First-principles data

Q: What does revPBE give for PbSi3C2Ge2 (P3m1, No. 156)?
A: The electronic density of states near the Fermi level (within about 0.2 eV) is 0.162 states/eV per atom.

Task: estimate the PBE+D3(BJ) result for Sb2SSeI2 (Pmn21, No. 31) (-3% biaxial (001) strain at constant perpendicular cell length).
Answer: hole effective mass (harmonic mean over directions) 0.884 mₑ, E_strain 11.42 meV atom⁻¹ and average in-plane stress (tensile positive) -2.207 GPa

Task: estimate the PW91 result for a sheet of HfTiS2Se2 (remark: doubtful).
Answer: electronic density of states near the Fermi level (within about 0.2 eV) 0.116 states/eV per atom

Task: estimate the PBEsol result for ordered Sc0.5In0.5N (P3m1, No. 156) (-3% biaxial strain parallel to (0001)).
Answer: static k value 12

Q: What does PBEsol give for CoNi2Si6 (P-3m1) (+1.2% uniaxial strain along [0001])?
A: The average lateral strain is -0.261 %.

Task: estimate the MACE-MPA-0 (machine-learned potential) result for LuInO2Se (P2/m) (at 10 GPa).
Answer: atomic volume 17 A^3/atom

Q: What does rigid-ion Morse (force field) give for GeSiO4 (P63) (-0.5% biaxial strain in the (0001) plane) (remark: doubtful)?
A: The atomic volume is 19 A^3/atom.

Task: estimate the PBE result for CoAgGa2 (Amm2, No. 38).
Answer: atomic volume 17 A^3/atom

Task: estimate the PBE result for ordered Mg0.5Zn0.5O (Cm, No. 8) (under uniaxial strain of +1.5% in the [001] direction).
Answer: hole effective mass (harmonic mean over directions) 0.879 mₑ, E_strain 0.997 meV atom⁻¹ and uniaxial stress (tension positive) 1.750 GPa

Task: estimate the r2SCAN result for In2B3N3P2 (Cm, No. 8) (at a pressure of 5 GPa).
Answer: atomic volume 11 A^3/atom

Q: What does HSE06 give for cubic LaAlO3 (Pm-3m, No. 221)?
A: The calculated minimum direct energy gap is 5.024 eV.
Experimentally, LaAlO3 (rhombohedral perovskite, R-3c) has a band gap of 5.5 eV (single crystal, 300 K, VUV optical absorption).

Q: What does r2SCAN give for Tl3Mg (P63/mmc) (-1.5% uniaxial strain along [11-20]) (remark: doubtful)?
A: The electronic density of states near the Fermi level (within about 0.2 eV) is 0.433 states/eV per atom.

Q: What does GW (G₀W₀@PBE) give for GaBP2 (P-4m2, No. 115)?
A: The calculated bandgap is 1.1 eV.

Q: What does RPBE give for ordered Hf0.25Zr0.75C (Pm-3m, No. 221)?
A: The electronic density of states near the Fermi level (within about 0.2 eV) is 0.141 states/eV per atom.

Q: What does PBE+D3 give for Sr2CaF6 (Immm, No. 71)?
A: The atomic volume is 15 A^3/atom.

Q: What does PBEsol give for PbHfO3 (P4mm, No. 99)?
A: The lowest optical phonon frequency at Γ (imaginary shown as negative) is -53.45 cm^-1.

Task: estimate the PBE result for Na2CoSnO4 (C2/m).
Answer: atomic volume 12 A^3/atom

Task: estimate the LDA result for ordered GeS0.5Se0.5 (P21/c, No. 14).
Answer: calculated bandgap 0.6 eV
In the lab, GeS0.5Se0.5 (alloy, Pnma) shows a band gap of 1.28 eV (optical absorption).

Task: estimate the PET-MAD-S 1.6 (machine-learned potential) result for YHfCu2Si4 (P4mm, No. 99).
Answer: G_VRH 74.35 GPa, Young's modulus (Voigt–Reuss–Hill average) 182.5 GPa, C11 190.4 GPa, C12 65.19 GPa, C13 81.18 GPa and C33 168.3 GPa

Q: What does PBE give for ordered Mg0.8Zn0.2O (R-3m, No. 166)?
A: The unit cell dimension a is 3.021 Å, the lattice parameter c is 36.93 Å, the density is 4.140 g cm⁻³ and the ⟨dNN⟩ is 2.128 Å.

Task: estimate the MACE-MPA-0 (machine-learned potential) result for Co2RuSi (Fm-3m, No. 225) (remark: without LO-TO splitting).
Answer: maximum zone-center phonon frequency (no LO-TO splitting) 220 cm^-1

Task: estimate the r2SCAN result for ordered In0.75Al0.25P (P-43m, No. 215) (+1.2% biaxial strain parallel to (001)) (remark: without LO-TO splitting).
Answer: maximum zone-center phonon frequency (no LO-TO splitting) 388 cm^-1

Q: What does PBEsol give for a sheet of HgGeS2 (in the unit cell of HgGeSe2)?
A: The ⟨dNN⟩ is 2.504 Å, the thickness excluding van der Waals radii is 4.302 Å and the average of the 3 shortest interatomic distances from the S site is 2.504 Å.

Q: What does r2SCAN give for AgZnN (P63/mmc, No. 194)?
A: The atomic volume is 14 A^3/atom.